Computed values

Task: estimate the r²SCAN result for HfCo3B in Pm-3m.
Answer: density of states within about 0.2 eV of the Fermi energy 0.335 states/eV per atom

Q: What does WC give for ScPdAg in P6<sub>3</sub>/mmc?
A: The density of states within about 0.2 eV of the Fermi energy is 0.665 states/eV per atom.

Q: What does rVV10 give for TiV in Imma?
A: The density of states within about 0.2 eV of the Fermi energy is 1.697 states/eV per atom and the average electron speed at the Fermi level is 2.234 10⁵ m/s.

Task: estimate the revTPSS result for Mg2NiCu3 in R-3m.
Answer: density of states within about 0.2 eV of the Fermi energy 0.355 states/eV per atom

Q: What does GGA-PBEsol give for FeV in Pm-3m?
A: The density of states within about 0.2 eV of the Fermi energy is 1.351 states/eV per atom, the average electron speed at the Fermi level is 2.820 10⁵ m/s, the spin polarization ratio near the Fermi energy is 61.61 % and the max. atomic spin moment m<sub>s</sub> is 0.924 Bohr magnetons.
Experimentally, it has an ordered moment of 0.9 μB (for Fe, ordered alloy, sublattice average, slight atomic disorder, neutron diffraction).

Q: What does r2SCAN+D3(BJ) give for Rh<sub>2</sub>CdCu<sub>3</sub> in Cmmm?
A: The density of states within about 0.2 eV of the Fermi energy is 0.934 states/eV per atom.

Q: What does GGA-PBEsol give for HfWCu in P4/nmm?
A: The density of states within about 0.2 eV of the Fermi energy is 0.458 states/eV per atom, the Hill shear modulus is 84.39 GPa, the Hill-averaged Young's modulus is 220.4 GPa, the elastic constant C<sub>11</sub> is 302.6 GPa, the elastic constant C<sub>12</sub> is 142.7 GPa and the elastic constant C<sub>13</sub> is 132.1 GPa.

Task: estimate the HSE result for sodium ozonide in P2<sub>1</sub> (-0.5% uniaxial deformation along [001]) (remark: doubtful: it relaxed to a cell whose proportions differ from the given one's by over 8%).
Answer: density of states within about 0.2 eV of the Fermi energy 0.487 states/eV per atom, elastic strain energy 0.013 meV atom⁻¹ and axial stress under uniaxial loading (tensile positive) -0.083 GPa

Q: What does OFR2 give for Sc<sub>2</sub>Ru<sub>2</sub>Al in Immm (under biaxial strain of -0.8% in the (001) plane)?
A: The density of states within about 0.2 eV of the Fermi energy is 0.706 states/eV per atom.

Q: What does DFT-LDA give for CdI2-type hafnium ditelluride (at p = 1 GPa)?
A: The density of states within about 0.2 eV of the Fermi energy is 0.320 states/eV per atom and the average electron speed at the Fermi level is 5.822 10⁵ m/s.

Task: estimate the GGA-PBEsol result for Ba2AgCuP2 in P-6m2.
Answer: density of states within about 0.2 eV of the Fermi energy 0.122 states/eV per atom, Hill shear modulus 34.76 GPa, Hill-averaged Young's modulus 87.98 GPa, elastic constant C<sub>11</sub> 117.1 GPa, elastic constant C<sub>12</sub> 40.12 GPa and elastic constant C<sub>13</sub> 41.60 GPa

Task: estimate the r²SCAN result for WCu<sub>3</sub> in Pm-3m.
Answer: density of states within about 0.2 eV of the Fermi energy 1.184 states/eV per atom, average electron speed at the Fermi level 2.297 10⁵ m/s, spin polarization ratio near the Fermi energy -48.60 %, max. atomic spin moment m<sub>s</sub> 0.772 Bohr magnetons and direction-averaged ω<sub>p</sub> 4.289 eV

Q: What does vdW-DF-cx+U+SOC give for YZr<sub>2</sub>N<sub>3</sub> in P-3m1?
A: The density of states within about 0.2 eV of the Fermi energy is 0.266 states/eV per atom.

Task: estimate the DFT-LDA result for CSi<sub>7</sub> in Pm.
Answer: density of states within about 0.2 eV of the Fermi energy 0.084 states/eV per atom

Q: What does r2SCAN-L give for copper indium telluride in R3m?
A: The density of states within about 0.2 eV of the Fermi energy is 0.112 states/eV per atom.

Q: What does GGA-PBEsol give for L12 NbRh<sub>3</sub> (ε<sub>biax</sub> = +3% in the (110) plane, all other strains zero)?
A: The density of states within about 0.2 eV of the Fermi energy is 0.618 states/eV per atom, the average electron speed at the Fermi level is 4.864 10⁵ m/s, the elastic strain energy is 50.04 meV atom⁻¹ and the half-trace of the in-plane stress tensor (compression negative) is 17.37 GPa.

Task: estimate the DFT-LDA result for Ba2IrCu in R3m (at 2 GPa) (remark: doubtful: the average over energy may be far from the value at the Fermi level itself, and can even change the other way).
Answer: density of states within about 0.2 eV of the Fermi energy 0.405 states/eV per atom

Q: What does optB86b-vdW give for TiCu in Pmma?
A: The density of states within about 0.2 eV of the Fermi energy is 1.063 states/eV per atom, the average electron speed at the Fermi level is 2.859 10⁵ m/s, the spin polarization ratio near the Fermi energy is 0.86 % and the max. atomic spin moment m<sub>s</sub> is 0.183 Bohr magnetons.

Task: estimate the WC+SOC result for Pd<sub>2</sub>InHf in P4/mmm (keeping the Pd<sub>2</sub>InAl lattice).
Answer: density of states within about 0.2 eV of the Fermi energy 0.681 states/eV per atom and average electron speed at the Fermi level 4.542 10⁵ m/s

Task: estimate the DFT-LDA result for manganese aluminum boride MAB phase.
Answer: density of states within about 0.2 eV of the Fermi energy 0.640 states/eV per atom, spin polarization ratio near the Fermi energy 19.65 % and max. atomic spin moment m<sub>s</sub> 0.339 Bohr magnetons
When Mn2AlB2 (Cmmm) is measured, the ordered moment is 0.71 μB (for Mn, 1.6 K, neutron powder diffraction).

Q: What does GGA-PBEsol give for ordered Mo<sub>0.375</sub>W<sub>0.625</sub> in Cmmm (keeping the Ta<sub>3</sub>W<sub>5</sub> lattice)?
A: The density of states within about 0.2 eV of the Fermi energy is 0.493 states/eV per atom.

Task: estimate the r2SCAN+SOC result for AuGeAs<sub>2</sub> in C2/m (under biaxial strain of +1% in the (100) plane).
Answer: density of states within about 0.2 eV of the Fermi energy 0.301 states/eV per atom, average electron speed at the Fermi level 9.083 10⁵ m/s, elastic strain energy 1.974 meV atom⁻¹ and half-trace of the in-plane stress tensor (compression negative) 1.520 GPa

Q: What does r2SCAN+rVV10 give for barium pernitride in I4/mmm?
A: The density of states within about 0.2 eV of the Fermi energy is 0.563 states/eV per atom and the average electron speed at the Fermi level is 5.399 10⁵ m/s.

Task: estimate the OFR2 result for Mo2Cr3Fe in R-3m (-3% uniaxial strain along [11-20]).
Answer: density of states within about 0.2 eV of the Fermi energy 1.349 states/eV per atom, elastic strain energy 9.787 meV atom⁻¹ and axial stress under uniaxial loading (tensile positive) -8.598 GPa